{"compound": "YVO4", "space_group": "I41/amd", "method": "revTPSS", "calculated minimum vertical band gap [eV]": 3.085, "expt.": "band gap = 3.8 eV"}
{"compound": "Au2Ga2Se3Te", "space_group": "C2", "method": "r²SCAN", "direction-averaged hole mass mh (harmonic mean) [m_e]": 0.152, "highest zone-center phonon frequency of the computed cell [1/cm]": 236.7}
{"compound": "CoNi3SnY", "space_group": "P2/m", "method": "PBEsol", "bulk elastic modulus [GPa]": 155}
{"compound": "AuPd", "space_group": "Pmma", "method": "PBEsol", "volume per atom [Å3/atom]": 15.8}
{"compound": "Cu2Ga3La", "space_group": "P6/mmm", "system": "-1.6% (10-10) biaxial strain", "method": "HISS", "calculated band gap [eV]": 0.00}
{"compound": "SeTe2Zn3", "space_group": "Immm", "method": "PBEsol", "formation enthalpy [eV/atom]": -0.23}
{"compound": "AgCuY2", "space_group": "Amm2", "method": "BLYP", "calculated band gap [eV]": 0.00}
{"compound": "CuBiW2O8", "space_group": "P1", "system": "+1% biaxial strain in the (001) plane", "method": "r²SCAN", "volume per atom [Å3/atom]": 13.4, "expt.": "unstrained CuBiW2O8 (P1): volume = 13.12 Å³/atom (diffraction)"}
{"compound": "RhTeS2", "space_group": "C2/m", "system": "+2.4% biaxial strain in the (001) plane", "method": "r²SCAN", "electronic density of states near the Fermi level (within about 0.2 eV) [states/eV per atom]": 0.322, "mean Fermi velocity ⟨vF⟩ [10⁵ m/s]": 5.664, "energy difference ΔE with respect to the unstrained lattice [meV/atom]": 13.13, "mean biaxial stress (tension positive) [GPa]": 3.948}
{"compound": "AgCoS2", "space_group": "R-3m", "method": "HSE06", "volume per atom [Å3/atom]": 17.2}
{"compound": "OS7Si4", "space_group": "P1", "method": "MACE-MPA-0 (machine-learned potential)", "formation enthalpy [eV/atom]": -0.83}
{"compound": "RbKLi2Se2", "space_group": "P4mm", "method": "LDA", "frequency of the lowest Γ-point optical mode (negative values denote imaginary frequencies) [1/cm]": 80.70, "average high-frequency dielectric constant": 4.262, "mean long-wavelength refractive index": 2.064, "birefringence n∥ − n⊥ relative to the optic axis": -0.052}
{"compound": "CCrTa", "space_group": "P3m1", "method": "HSE06", "bulk elastic modulus [GPa]": 272}
{"compound": "Li2NaO6V3", "space_group": "Cm", "method": "PET-OMAD-S (machine-learned potential)", "bulk elastic modulus [GPa]": 162}
{"compound": "YAlN2", "space_group": "P3m1", "system": "-1% biaxial strain in the (10-10) plane", "method": "PET-OMAD-S (machine-learned potential)", "orientation-averaged phonon thermal conductivity at 300 K [W m⁻¹ K⁻¹]": 19.21, "basal-plane (⊥ c) lattice thermal conductivity at T = 300 K [W m⁻¹ K⁻¹]": 20.55, "c-axis component of the lattice thermal conductivity tensor at 300 K [W m⁻¹ K⁻¹]": 16.53, "mean phonon thermal conductivity κph at 300 K, excluding phonon-isotope scattering [W m⁻¹ K⁻¹]": 19.21}
{"compound": "CuIrSc", "space_group": "Cmcm", "method": "r²SCAN+D3(BJ)-ATM", "electronic density of states near the Fermi level (within about 0.2 eV) [states/eV per atom]": 0.480}
{"compound": "AlCuO6Sn2", "space_group": "R3", "system": "pressurized to 16 GPa", "method": "SevenNet-0 (machine-learned potential)", "volume per atom [Å3/atom]": 10.3}
{"compound": "Al3As5GaIn", "space_group": "Imm2", "system": "fixed InGaAl3P5 cell", "method": "HSE06", "calculated band gap [eV]": 1.83}
{"compound": "AlB2Fe2", "space_group": "Cmmm", "method": "r²SCAN", "lattice constant a [Å]": 2.891, "unit-cell parameter c [Å]": 2.863, "ρ [g/cc]": 5.878, "mean NN distance [Å]": 1.999, "mean separation ⟨d⟩ between aluminum and its 2 closest neighbors [Å]": 2.252, "expt.": "a = 2.926, b = 11.025, c = 2.871 Å (orthorhombic AlFe2B2 type, 300 K, X-ray powder diffraction, on the paper's own axes)"}
{"compound": "AlAs4In3", "space_group": "R3m", "method": "HSE06", "calculated minimum vertical band gap [eV]": 0.782}
{"compound": "HfSi2Ta2Zr", "space_group": "I4mm", "method": "r²SCAN", "formation enthalpy [eV/atom]": -0.73}
{"compound": "NiTa", "space_group": "P4/mmm", "method": "LDA", "electronic density of states near the Fermi level (within about 0.2 eV) [states/eV per atom]": 0.894, "mean Fermi velocity ⟨vF⟩ [10⁵ m/s]": 4.674, "arithmetic mean of the Voigt and Reuss shear moduli [GPa]": 61.57, "E_Hill [GPa]": 170.2, "C11 [GPa]": 358.9, "C12 [GPa]": 166.6}
{"compound": "CsK2Nb2O8Y", "space_group": "P-3m1", "method": "SevenNet-l3i5 (machine-learned potential)", "C44 [GPa]": 20.23, "highest zone-center phonon frequency of the computed cell [1/cm]": 862.3, "Poisson's ratio from the Hill-averaged bulk and shear moduli": 0.235, "polycrystalline longitudinal elastic wave velocity vl [km s⁻¹]": 4.336, "transverse acoustic velocity vT in polycrystalline form [km s⁻¹]": 2.551, "Debye temperature ΘD from the average sound velocity [K]": 313.1}
{"compound": "As2B4PSb", "space_group": "Pmm2", "method": "SCAN+rVV10", "calculated minimum vertical band gap [eV]": 0.826}
{"compound": "AsNb2P", "space_group": "Pmc2_1", "method": "PBEsol", "remark": "without LO-TO splitting", "highest Γ-point phonon frequency [1/cm]": 371}
{"compound": "PtRh4Au4", "space_group": "I4/mmm", "method": "PBEsol", "DOS spin polarization near EF [%]": -9.64, "arithmetic mean of the Voigt and Reuss shear moduli [GPa]": 66.25, "E_Hill [GPa]": 180.7, "C11 [GPa]": 323.3, "C12 [GPa]": 144.8, "C13 [GPa]": 193.6}
{"compound": "Al3N2Sb", "space_group": "P3m1", "method": "PBEsol", "remark": "without LO-TO splitting", "highest Γ-point phonon frequency [1/cm]": 719}
{"compound": "IrCuAl2", "space_group": "P-6m2", "method": "HSE06", "electronic density of states near the Fermi level (within about 0.2 eV) [states/eV per atom]": 0.454, "mean Fermi velocity ⟨vF⟩ [10⁵ m/s]": 6.285, "arithmetic mean of the Voigt and Reuss shear moduli [GPa]": 74.87, "E_Hill [GPa]": 192.9, "C11 [GPa]": 245.0, "C12 [GPa]": 81.09}
{"compound": "LiAsN2", "space_group": "I-42d", "method": "HSE06", "calculated band gap [eV]": 5.14}
{"compound": "HgPbSe4Sn2", "space_group": "C2/m", "method": "PBEsol", "remark": "without LO-TO splitting", "highest Γ-point phonon frequency [1/cm]": 146}
{"compound": "Pt4Ti3", "space_group": "I4/mmm", "method": "r²SCAN", "ρ [g/cc]": 13.77, "mean NN distance [Å]": 2.632, "lattice constant a [Å]": 3.347, "Pt-site bond distance averaged over the first neighbor shell [Å]": 2.872}
{"compound": "AlO7Si2Y", "space_group": "C2", "method": "r²SCAN", "conduction-band effective mass [m_e]": 0.52}